Computed values

crystal & space group & case & functional & result & expt. \\
\hline
Sr₂Cu₄AuGe₃ & P4̄m2, no. 115 & - & r²SCAN & CIE 1976 lightness 80; CIELAB red-green coordinate a* 0.00; b* coordinate in CIELAB colour space 9; CIELAB chroma 9 & - \\
Sr3CaGe2 & Ibam & - & r²SCAN & electron DOS effective mass 0.81 m_0; effective density of states at the conduction band edge at 300 K 1.8e+19 cm⁻³; energy offset of the second conduction band from the first 0.00 eV; mh* 0.70 m_0; hole density-of-states effective mass 0.76 m_0; effective density of states in the valence band at 300 K 1.7e+19 cm⁻³ & - \\
Ca2MgS3 & Immm & - & r²SCAN & ΔHf -2.2 eV atom⁻¹ & - \\
NpOsSi & Pnma, no. 62 & - & r²SCAN & Bader partial charge averaged over Np sites 1.27 e; Bader partial charge averaged over Os sites -1.42 e; Bader partial charge averaged over Si sites 0.14 e & - \\
Ba2GeO2Te2 & P21/m & - & r²SCAN+rVV10 & elastic stiffness C44 16.7 GPa; elastic stiffness C55 25.1 GPa; elastic stiffness C66 23.2 GPa; elastic stiffness C15 -3.2 GPa; elastic stiffness C25 2.3 GPa; elastic stiffness C35 -0.3 GPa & - \\
Nb₅Ni₄P₄ & I4/m, no. 87 & - & r²SCAN & Ni-site Vzz -2.48 ×10²¹ V/m²; EFG asymmetry (Ni) 0.42; magnitude of e²qQ/h at the Ni site 9.72 MHz; frequency of the uppermost Ni NQR line 5.00 MHz; P-site Vzz -1.14 ×10²¹ V/m²; EFG asymmetry (P) 0.95 & - \\
Na₂NpPuN₄ & P2/m, no. 10 & - & r²SCAN & electron DOS effective mass 0.87 m_0; effective density of states at the conduction band edge at 300 K 2e+19 cm⁻³; E(next same-spin CB) − E(lowest CB) 0.08 eV; separation between the spin-up and spin-down conduction band minima 0.91 eV; mh* 3.2 m_0; hole density-of-states effective mass 2.6 m_0 & - \\
cubic strontium disilicide & - & - & r²SCAN & ΔHf -0.4 eV atom⁻¹ & SrSi2 (I41/amd): formation enthalpy -120.9 kJ/mol (298 K, Knudsen effusion mass spectrometry and weight loss) \\
Ba₂Sr(BO₃)₂ & R3̄m, no. 166 & - & r²SCAN & effective mass of electrons 0.58 m_0 & - \\
Tl₂CaSnO₆ & R3, no. 146 & - & r²SCAN & ΔHf -1.6 eV atom⁻¹ & - \\
Sc₃Cu₂Ge₄ & C2/m, no. 12 & - & r²SCAN & Sc 3d orbital occupancy per atom 1.9; DOS-weighted average of E − EF over occupied Sc 3d states -2.26 eV; Cu 3d orbital occupancy per atom 9.7; DOS-weighted average of E − EF over occupied Cu 3d states -3.92 eV; Ge 4s orbital occupancy per atom 1.4; DOS-weighted average of E − EF over occupied Ge 4s states -9.28 eV & - \\
K₃ClF₆ & P2₁/c, no. 14 & - & r²SCAN & average Bader volume of K 20.5 Å^3; average Bader volume of Cl 15.7 Å^3; average Bader volume of F 17.2 Å^3 & - \\
CsRbNaAs & P63mc & - & r²SCAN+rVV10 & energy above the ground-state hull 7 meV/atom; atomisation energy per atom 1.93 eV atom⁻¹; ρ_calc 3.54 g/cm^3 & - \\
orthorhombic Gd₂TiO₅ & - & - & r²SCAN & electron effective mass me* along the b direction 1.5 m_0; electron effective mass along [001] 2.0 m_0 & - \\
sodium trihydroxozincate & P4₂bc, no. 106 & - & HSE06 & calculated bandgap energy 5.2 eV & - \\
3C-BaOsO₃ & - & - & HSE06 & largest unsigned sphere-projected magnetic moment among osmium sites 0.94 Bohr magnetons; largest unsigned sphere-projected magnetic moment among oxygen sites 0.25 Bohr magnetons & - \\
CoMn₅(PO₄)₆ & P1, no. 1 & - & r²SCAN+U & elastic stiffness C24 2.8 GPa; elastic stiffness C25 4.6 GPa; elastic stiffness C26 2.0 GPa; elastic stiffness C34 0.9 GPa; elastic stiffness C35 12.6 GPa; elastic stiffness C36 4.6 GPa & - \\
MnTa₄C₂S₄ & P2/m, no. 10 & - & r²SCAN & elastic stiffness C44 58.2 GPa; elastic stiffness C55 63.6 GPa; elastic stiffness C66 98.9 GPa; elastic stiffness C15 4.1 GPa; elastic stiffness C25 -6.1 GPa; elastic stiffness C35 -6.0 GPa & - \\
potassium thioarsenite & P2₁3, no. 198 & - & r²SCAN+rVV10 & slope of Eg versus pressure 18.5 meV/GPa; calculated volume deformation potential of the band gap aV -0.36 eV; calculated V(∂Eg^dir/∂V) -0.30 eV; modulus of hydrostatic compression 19.7 GPa & - \\
rhombohedral barium cerate & - & - & r²SCAN & energy above the ground-state hull 0.0 meV/atom; atomisation energy per atom 6.33 eV atom⁻¹; ρ_calc 6.30 g/cm^3 & BaCeO3 (tetragonal): density 6.363 g/cm³ \\
C₇H₁₄N₂O₄ & P1̄, no. 2 & - & r²SCAN+rVV10 & Bader partial charge averaged over C sites 0.59 e; Bader partial charge averaged over H sites 0.26 e; Bader partial charge averaged over O sites -1.28 e; Bader partial charge averaged over N sites -1.34 e & - \\
Sr3Zn2Sb4 & C2/m & 121Sb Mössbauer spectrum & r²SCAN+rVV10 & ⟨δ⟩ relative to InSb 0.71 mm/s & - \\
Ca₈CuZn₂ & C2/m, no. 12 & - & r²SCAN & elastic stiffness C44 16.8 GPa; elastic stiffness C55 8.8 GPa; elastic stiffness C66 15.4 GPa; elastic stiffness C15 -3.3 GPa; elastic stiffness C25 0.7 GPa; elastic stiffness C35 -0.9 GPa & - \\
Ba₂SrPt & Pnna, no. 52 & - & r²SCAN & D(EF) 0.42 per eV per atom & - \\
SrAg11Zn & C2/m & - & r²SCAN & resistivity–mean free path product along the worst axis 16.3 ×10⁻¹⁶ Ω m² & - \\
Zr2CoBi & P21/m & - & r²SCAN & D(EF) with spin-orbit interaction 0.55 per eV per atom & - \\
NdCoC₂ & Cc, no. 9 & - & r²SCAN & shear modulus G 88.8 GPa; elastic modulus (E) 227 GPa; lateral contraction ratio ν 0.28; ρ_calc 7.31 g/cm^3; modulus of hydrostatic compression 168 GPa; universal anisotropic index 0.22 & - \\
NaAgNpCl₆ & P3̄1c, no. 163 & - & r²SCAN+rVV10 shifted to the HSE06 gap & direct absorption onset at α = 1 μm⁻¹ 3.13 eV; calculated absorption edge offset above Eg 0.05 eV; direct absorption onset at α = 10 μm⁻¹ 3.74 eV; coefficient of direct absorption for 589 nm light 0.00 per μm; photovoltaic efficiency limit of a 0.5 μm film from direct optical transitions 3.2 % & - \\
Ti₄V₂C₃As₃ & C2/c, no. 15 & - & r²SCAN & V/N 13 Å³ per atom & - \\
Hf₆Si₂P & P6̄2m, no. 189 & - & r²SCAN & ε2 at 0.5 eV excluding the intraband (Drude) term 51; ε2 at 0.75 eV excluding the intraband (Drude) term 38; ε2 at 1 eV excluding the intraband (Drude) term 30; ε2 at 1.25 eV excluding the intraband (Drude) term 31; ε2 at 1.5 eV excluding the intraband (Drude) term 32; ε2 at 2 eV excluding the intraband (Drude) term 31 & - \\
Nb₃PTe₃ & P6₃/m, no. 176 & - & r²SCAN & D(EF) with spin-orbit interaction 0.39 per eV per atom & - \\
Zr2PtSi2 & C2/m & - & r²SCAN & shear modulus G 77.2 GPa; elastic modulus (E) 201 GPa; lateral contraction ratio ν 0.30; ρ_calc 8.42 g/cm^3; modulus of hydrostatic compression 169 GPa; universal anisotropic index 0.54 & - \\